anhydrite (CaSO4) was studied in PBEsol, where its V/N equals 13 Å³ per atom. As measured, CaSO4 (Cmcm) has a volume of 12.73 Å³/atom (diffraction).
Within r2SCAN+rVV10, Pt6GaAs (P4/mmm) is found to have a calculated E_gap of 0.0 eV.
Within r2SCAN, RhCo (R-3m) is found to have a total magnetic moment per atom of 1.4 μB per atom.
Within GFN1-xTB (tight binding), 2H-Ge is found to have a Hill shear modulus of 31.55 GPa, a Young's modulus E in the Hill approximation of 82.28 GPa, an elastic stiffness coefficient c11 of 115.8 GPa, an elastic stiffness coefficient c12 of 54.57 GPa, an elastic stiffness coefficient c13 of 40.20 GPa and an elastic stiffness coefficient c33 of 128.1 GPa. Experimentally, Ge (Fd-3m) has a shear modulus of 56.46 GPa and a Young's modulus of 131.1 GPa (298 K).
ordered Cs0.75Rb0.25Cl (Cmmm, orthorhombic) (+1% uniaxial strain along [010]) was studied in PET-OMat-S (machine-learned potential), where its V/N equals 36 Å³ per atom.
Within PET-MAD-S 1.6 (machine-learned potential), the cobalt nickel silicide CoNi3Si8 (Pmmm, orthorhombic) (+2% biaxial strain in the (001) plane, other dimensions held) is found to have a wavenumber of the lowest-lying optical phonon at the Brillouin zone centre (negative if imaginary) of 131.1 cm^-1.
MnN (Fm-3m) was studied in PBE (remark: doubtful: it includes the strain energy of another functional's geometry), where its total energy per atom referenced to the zinc-blende (B3) structure equals 108.4 meV/atom.
Within rev-vdW-DF2, SnWSeTe3 (P3m1, trigonal) (at 2 GPa) is found to have an a of 3.566 Å, a lattice parameter c of 14.11 Å, a density ρ of 8.172 g/cc, a mean distance to the closest neighbouring atom of 2.805 Å, a shortest bond length from Sn to its first coordination sphere of 2.688 Å and a first-shell Sn bond distance (max.) of 2.688 Å.
Within PBEsol, the aluminum hafnium carbide Al4Hf3C6 (R-3m, rhombohedral) is found to have a calculated E_gap of 0.0 eV.
Within PBE, the niobium tungsten molybdenum germanide NbWMo2Ge8 (Pmmm, orthorhombic) (+2% uniaxial strain along [100], other dimensions held) is found to have a density of states N(E) averaged over approximately E_F ± 0.4 eV of 0.320 states/eV per atom, a strain energy per atom of 5.032 meV/atom and an axial stress under uniaxial loading (tensile positive) of 4.982 GPa.
Within HSE06, ordered SrZr0.5Ti0.5O3 (Fm-3m, cubic) is found to have a calculated E_gap of 4.0 eV.
Within GLLB-SC, rutile HfO2 (P42/mnm, tetragonal) is found to have a reciprocal of the direction-averaged inverse hole effective mass of 2.372 m₀.